Simulation summary

formula	space group	system	functional	remark	atomic volume [Å³ per atom]	experiment
Y₃NiZn₂Al₃	No. 189	-2% uniaxial strain along [0001]	MACE-MPA-0 (machine-learned potential)	-	19.8	-
GaAl₃AsSb₃	No. 156	-	PET-OMAD-S (machine-learned potential)	-	27.5	-
CuZnO₂	No. 156	-	r²SCAN	-	11.6	-
Zn₄In₂AsPN₈	No. 6	-	HSE	-	12.0	-
Sn₅S₃Se₂	No. 71	-	PET-MAD-S 1.6 (machine-learned potential)	-	25.8	-
Ni₃ZnAg₂Cu₉	No. 8	-	GGA-PBEsol	-	12.0	-
NiCo₂CuAl₄	No. 166	-	PET-OMat-S (machine-learned potential)	-	12.1	-
LiAgScAlS₄	No. 82	-	DFT-LDA	-	20.6	-
BaNiO₃	No. 186	+2.25% biaxial strain in the (0001) plane	PET-MAD-S 1.6 (machine-learned potential)	doubtful	13.8	unstrained BaNiO3 (P63mc): volume = 13.20 Å³/atom (diffraction)
In₃N₂Sb	No. 157	-	GGA-PBEsol	-	20.7	-
Zr2PdCu	P4/mmm	-	r²SCAN	-	17.9	-
Mn4Si7	P-4c2	-0.8% uniaxial strain along [001]	GGA-PBEsol	-	11.5	unstrained Mn4Si7 (P-4c2): volume = 12.12 Å³/atom (diffraction)
RuPd₅	No. 12	-	SOGGA	-	14.1	-
YScTi₂V₂Ir₄	No. 21	-1.5% biaxial strain in the (001) plane	MACE-MPA-0 (machine-learned potential)	doubtful: it relaxed to a cell whose proportions differ from the given one's by over 8%	18.1	-
TiNi₃	No. 59	at 5 GPa	r²SCAN	-	11.2	TiNi3 (P63/mmc) at ambient pressure: volume = 11.67 Å³/atom (diffraction)
Hg₃Zn₅S₆Se₂	No. 156	-	GGA-PBEsol	-	22.2	-
Cs₂NaNbOH₅	No. 107	-	r²SCAN	-	18.2	-
Li2HgSiS2Se2	Ama2	-	GGA-PBEsol	-	22.3	-
Mg₂ZnAl	No. 99	-	DFT-LDA	-	17.7	-
BaSrSn2H12	R-3m	-	GGA-PBEsol	-	11.9	-
YSc₄N₅	No. 166	+1% uniaxial strain along [1-100]	r²SCAN	-	12.2	-
Mg₂Pt₄B	No. 65	-	GGA-PBEsol	-	14.8	-
MoPd₂Ag	No. 123	at 16 GPa	PET-OMat-S (machine-learned potential)	-	14.9	-
stannite Cu₂HgGeS₄	No. 121	-1% biaxial strain in the (100) plane	DFT-LDA	-	18.7	unstrained Cu2HgGeS4 (I-42m): volume = 19.84 Å³/atom (diffraction)